DFT results

We ran HSE06 on LiGaSeS (I212121) (-1.5% biaxial strain in the (001) plane) and found that its computed VBM–CBM gap is 3.7 eV. We ran r2SCAN on Ti2SiGe (Cmmm) and found that its mean density of states in a window of roughly ±0.2 eV centred on E$_F$ is 0.533 states/eV per atom and its average Fermi velocity is 3.674 10⁵ m/s. When BiSb$_3$Te$_4$Br$_4$ (No. 8) is calculated with DD-RSH-CAM, the computed VBM–CBM gap is 1.4 eV. When YGaO$_2$Te (No. 99) is calculated with SevenNet-0 (machine-learned potential), the bulk modulus B$_0$ is 68 GPa. We ran PBEsol on Re3N (P-6m2) and found that its mean density of states in a window of roughly ±0.4 eV centred on E$_F$ is 0.428 states/eV per atom. When TaNb$_3$Mo$_4$ (No. 47) is calculated with PBEsol, the ρ(300 K) is 4 μΩ·cm. When BaMn$_2$Bi$_2$ (No. 164) is calculated with HISS (remark: not the ground state), the largest atomic spin magnetic moment is 4.799 μB. In the lab, BaMn2Bi2 (ThCr2Si2-type, I4/mmm) shows an ordered moment of 3.83 μB (single crystal, for Mn, 4 K, single-crystal neutron diffraction). We ran PBEsol on Na$_2$AcLuS$_4$ (No. 10) (lattice fixed to that of Na$_2$AcLuSe$_4$) and found that its wavenumber of the lowest-lying optical phonon at the Brillouin zone centre (negative if imaginary) is 31.55 cm^-1. We ran LDA on monoclinic ZnWO$_4$ (+1.2% axial strain in the [001] direction) and found that its strain energy per atom is 1.021 meV atom⁻¹ and its σ (uniaxial, tension positive) is 2.514 GPa. When Nb$_5$W (No. 12) is calculated with LDA, the mean density of states in a window of roughly ±0.2 eV centred on E$_F$ is 1.159 states/eV per atom. When Cu3Ni (P63/mmc) (on the lattice of Cu3Al) is calculated with LAK, the mean density of states in a window of roughly ±0.2 eV centred on E$_F$ is 0.474 states/eV per atom. We ran HSE06 on NiSiS$_3$ (No. 12) and found that its computed VBM–CBM gap is 2.5 eV. When NiAu$_4$ (No. 87) is calculated with MACE-MPA-0 (machine-learned potential), the atomic volume is 17 A^3/atom. When Nb$_2$Ir$_3$Pt$_3$ (No. 69) is calculated with AM05, the computed VBM–CBM gap is 0.0 eV. When LuAl$_2$N$_3$ (No. 44) is calculated with PET-OMat-S+D3(BJ) (machine-learned potential), the bulk modulus B$_0$ is 167 GPa. When Cu$_3$CdZn$_2$O$_6$ (No. 156) is calculated with PBEsol+DMFT, the max. long-lived d moment (PM state) is 0.947 μB and the instantaneous d-shell moment (maximum over sites) is 0.977 μB.